As measured, ZrN (Fm-3m) has a plasma energy of 7.66 eV (film, 295 K, Drude-Lorentz fit to published optical spectra), a plasma energy of 7.35 eV (film, 295 K, Drude-Lorentz fit to published optical spectra) and a plasma energy of 8.07 eV (at room temperature, by spectroscopic ellipsometry, on an epitaxial film). At the PBE level, rock-salt ZrN (biaxially strained by -3% in the (001) plane, cell otherwise fixed) shows an electronic density of states near the Fermi level (within about 0.2 eV) of 0.317 states/eV per atom, an average Fermi velocity of 10.39 10⁵ m/s, a free-carrier plasma energy averaged over all directions of 9.145 eV, a Drude plasma frequency for light polarized in the basal plane of 9.252 eV, a Drude plasma energy ħω_p along the c axis of 8.929 eV and a directionally averaged resistivity–mean free path product of 6.402 10⁻¹⁶ Ω m².